Computed values

Crystal & Space group & Case & Method & Remark & Result & experiment \\
\hline
Bi$_{2}$Cs$_{2}$O$_{5}$ & P1, #1 & [100] axis strained uniaxially by -1.5% & DFT-r2SCAN & doubtful: this method may have relaxed the cell to another structure than the given one & lowest optical phonon frequency at Γ (imaginary shown as negative) 46.28 cm^-1; ε$_{∞}$ (isotropic average) 3.630 & - \\
Nb3Te2 & I4/mmm & -2% biaxial strain in the (001) plane & HSE06+D3(BJ) & - & atomic volume 20.0 A^3/atom & - \\
Be$_{2}$Cd$_{2}$STe$_{3}$ & P$\bar{4}$m2, #115 & - & DD-RSH-CAM & - & calculated band gap E$_{g}$ 2.05 eV & - \\
AuCFeMn & P2/m, #10 & - & HSE12 & - & calculated band gap E$_{g}$ 0.00 eV & - \\
AlO$_{6}$RuSr$_{2}$ & Fm$\bar{3}$m, #225 & - & SevenNet-0 (machine-learned potential) & not the ground state; without LO-TO splitting & highest Γ-point phonon frequency 772 cm^-1 & - \\
litharge (OPb) & - & uniaxial ε_[100] = +1.6%, ε$_{⊥}$ = 0 & DFT (LDA) & - & calculated band gap E$_{g}$ 1.07 eV & unstrained OPb (tetragonal, P4/nmm): band gap 1.9 eV (indirect) \\
GaInScY & P4mm, #99 & - & MACE-MPA-0 (machine-learned potential) & - & atomic volume 23.1 A^3/atom & - \\
AuCa$_{2}$NNi & P4/mmm, #123 & - & SevenNet-l3i5 (machine-learned potential) & - & isotropic shear modulus μ (Hill approximation) 28.78 GPa; E$_{Hill}$ 74.95 GPa; C$_{11}$ 91.39 GPa; C$_{12}$ 25.87 GPa; C$_{13}$ 42.47 GPa; C$_{33}$ 216.6 GPa & - \\
BaSrCa2P2O & I4mm & -1% uniaxial strain along [001] & MACE-MPA-0 (machine-learned potential) & - & lowest optical phonon frequency at Γ (imaginary shown as negative) 76.51 cm^-1 & - \\
O$_{2}$Pb & Pnnm, #58 & under 4.5 GPa & DFT (LDA) & - & atomic volume 13.2 A^3/atom & O2Pb (P42/mnm) at ambient pressure: volume 13.88 Å³/atom (diffraction) \\
B$_{2}$Hf$_{3}$S$_{2}$Zr & P3m1, #156 & - & DFT-HSE06 & doubtful: it includes the strain energy of another functional's geometry & heat of formation -1.33 eV atom⁻¹ & - \\
Mg$_{3}$Se$_{4}$Zn & Cmmm, #65 & - & vdW-DF3-opt2 & doubtful & hole eff. mass (directional harmonic avg.) 0.579 m_e & - \\
Ag$_{2}$Sb & Fm$\bar{3}$m, #225 & - & AM05 & - & lowest optical phonon frequency at Γ (imaginary shown as negative) 94.84 cm^-1 & - \\
Mo2Ru3Ag3 & Amm2 & - & DFT-PBEsol & - & calculated band gap E$_{g}$ 0.00 eV & - \\
CsRbLu2O4 & P-6m2 & - & DFT-PBEsol & - & electron effective mass 0.50 m_e & - \\
Zr2As2S & I4/mmm & - & HSE12 & - & calculated band gap E$_{g}$ 0.00 eV & - \\
CaMgPSbSr & Cmc2$_{1}$, #36 & fixed SrCaMgAsSb cell & sX-LDA & - & calculated E$_{g}$^dir 1.364 eV & - \\
Zn3Sn2Te5 & C2/m & - & DFT-r2SCAN & - & atomic volume 26.8 A^3/atom & - \\
Ru$_{2}$Si$_{4}$TiV & P4/mmm, #123 & - & TASK & - & calculated band gap E$_{g}$ 0.00 eV & - \\
Au$_{2}$Nb & P6/mmm, #191 & under 12 GPa & DFT-HSE06 & - & calculated band gap E$_{g}$ 0.00 eV & - \\
BaBiCu & P$\bar{6}$m2, #187 & - & PET-OMAD-S (machine-learned potential) & without LO-TO splitting & highest Γ-point phonon frequency 157 cm^-1 & - \\
GeRu$_{4}$Si & P4/mmm, #123 & - & DFT-PBEsol & - & heat of formation 0.09 eV atom⁻¹ & - \\
BaNi2P2 & I4/mmm & +3.6% biaxial strain in the (001) plane & DFT-PBEsol & - & a-axis length 3.998 Å; lattice parameter c 11.38 Å; density 5.782 g cm⁻³; mean nearest-neighbor separation 2.468 Å; shortest Ni–neighbor distance in the first coordination shell 2.243 Å; longest center-to-vertex distance in the Ni coordination polyhedron 2.243 Å & unstrained BaNi2P2 (I4/mmm): a = 3.947, c = 11.82 Å \\
Ge6S5Se & C2/m & - & DFT-r2SCAN & without LO-TO splitting & highest Γ-point phonon frequency 231 cm^-1 & - \\